Y2C electride (R-3m), (11-20) surface, 5.3 Å film by DFT-LDA -> vacuum work function 3.14 eV [experiment: Y2C (R-3m): work function = 2.9 eV (polycrystal, photoelectron spectroscopy)]
BeSe (P63mc), neutral Be interstitial, under -3% of biaxial strain in the (0001) plane, 36-atom cell, Se-rich by DFT (PBEsol) -> formation energy 5.79 eV
rhombohedral ordered Sr0.2Ca0.8S (R-3m, rhombohedral), (11-20) facet, d_slab = 6.1 Å by r2SCAN meta-GGA -> electron affinity (EA) 2.25 eV
orthorhombic B2CrMn (Amm2, orthorhombic), neutral vacant chromium site, 24-atom simulation cell by DFT (PBEsol) -> electronic DOS in a window of about ±0.4 eV centered on the Fermi energy 0.815 states/eV per atom, spin polarization P close to the Fermi level 27.52 %, total spin magnetic moment of the cell 8.472 μB, maximum site-projected spin moment 1.321 μB
orthorhombic HO2Sc (Cmc21, orthorhombic), nitrogen substitutional on oxygen (3-fold site), x_N = 6.25% by r2SCAN+D3(BJ) -> a-axis length 3.245 Å, lattice constant b 12.87 Å, unit-cell parameter c 4.039 Å
cubic Al3BN4 (P-43m, cubic) by rev-vdW-DF2 -> volume per atom 9.3 Å3/atom
IrCoSi4 (R-3m) by DFT (PBEsol) -> a-axis length 3.853 Å, unit-cell parameter c 19.39 Å, ρ 7.265 g/cm3, avg. NN distance r_NN 2.314 Å, minimum distance between any two atoms 2.258 Å
trigonal CNTiW (P3m1, trigonal), tantalum substitutional on tungsten, x_Ta = 11.1% by DFT (PBE) -> a-axis length 2.925 Å, unit-cell parameter c 5.610 Å, average nearest-neighbor distance at the 6-coordinate dopant site 2.203 Å, ΔV/V (per-atom volumes) 0.538 %